Crystal, Space group, System, Theory, Atomic volume [Å^3/atom], experiment
InGaO3, Cm, -, PBEsol, 11.9, InGaO3 (P63/mmc): volume 11.42 Å³/atom (diffraction)
SrCaCd4Sb4, P-3m1, -, MACE-MPA-0 (machine-learned potential), 30.5, -
GeSb2Se2Te2, Imm2, under 2 GPa, r²SCAN, 28.6, -
RuSn2, P42/mnm, -, PBE, 24.3, RuSn2 (I4/mcm): volume 19.37 Å³/atom (diffraction)
rutile GeO2, P4_2/mnm, "(001) biaxial strain, ε = +0.5%", PBEsol, 9.5, unstrained GeO2 (P42/mnm): volume 9.20 Å³/atom (diffraction)
BaSrRu2O6, Amm2, under uniaxial strain of +1% in the [100] direction, PBE, 13.0, -
Hf4Zr3C3N4, I4mm, under uniaxial strain of +1% in the [100] direction, PET-MAD-S 1.6 (machine-learned potential), 12.3, -
Ba2ZrTiO6, P4/mmm, +1% uniaxial strain along [001], PET-MAD-S 1.6+D3(BJ) (machine-learned potential), 13.7, -
CsCl-type TmCd, Pm-3m, -, r²SCAN, 25.9, volume 24.21 Å³/atom (diffraction)
GeSi9, R3m, "(0001) biaxial strain, ε = -2.25%", PET-OMAD-S (machine-learned potential), 19.6, -
B1 CdSe, -, -, PBE, 23.7, CdSe (P63mc): volume 28.05 Å³/atom (diffraction)
NiS, P6_3/mmc, -, PET-OMat-S (machine-learned potential), 15.4, NiS (R3m): volume 14.02 Å³/atom (diffraction)
FeO, Fm-3m, +2.4% biaxial strain in the (111) plane, PBEsol, 9.7, "unstrained FeO (Fm-3m): volume 10.12 Å³/atom (298 K, diffraction)"
TiWCoAl3, Amm2, -, PBE, 14.6, -
CsI, Fm-3m, "(001) biaxial strain, ε = -3%", MACE-MPA-0 (machine-learned potential), 55.5, unstrained CsI (Pm-3m): volume 47.62 Å³/atom (diffraction)
W2Re2SeTe7, P3m1, -, rVV10, 26.2, -